Computed values

When MgZnCd₅Te₇ (space group No. 8) (pressure: 4 GPa) is calculated with DFT-HSE06, the mean atomic volume is 31.4 A^3/atom. We ran DFT-PBEsol on IrPd3Zn4 (space group P4/mmm) and found that its mean atomic volume is 13.6 A^3/atom. When Mo2SiGe (space group Pmmm) is calculated with DFT-HSE06, the mean atomic volume is 14.8 A^3/atom. When AuCu3-type YPd₃ is calculated with TM, the mean atomic volume is 17.0 A^3/atom. In the lab, YPd3 (Pm-3m) shows a volume of 16.83 Å³/atom (diffraction). We ran DFT (LDA) on ZnPtSb (space group No. 216) and found that its mean atomic volume is 19.3 A^3/atom. When ScPdZnSn (space group No. 216) is calculated with PET-MAD-S 1.6 (machine-learned potential), the mean atomic volume is 17.6 A^3/atom. When PbSn₄SeTe₄ (space group No. 107) (+2% (100) biaxial strain) is calculated with r2SCANh, the mean atomic volume is 33.2 A^3/atom. We ran PET-OMAD-S (machine-learned potential) on Ga₂S₂Se (space group No. 109) and found that its mean atomic volume is 24.5 A^3/atom. We ran HSE12s on Nb2Ni (space group P63/mmc) and found that its mean atomic volume is 15.3 A^3/atom. When InSbS4 (space group P2/m) (-1% uniaxial strain along [010]) is calculated with rVV10, the mean atomic volume is 23.4 A^3/atom. When CaRhNiSi₂ (space group No. 119) is calculated with DFT-r2SCAN, the mean atomic volume is 15.8 A^3/atom. When cubic Si₃N₄ (+3% (111) biaxial strain) is calculated with MACE-MPA-0 (machine-learned potential), the mean atomic volume is 9.0 A^3/atom. Measurements on unstrained Si3N4 (P63/m) find a volume of 10.39 Å³/atom (150 K, diffraction).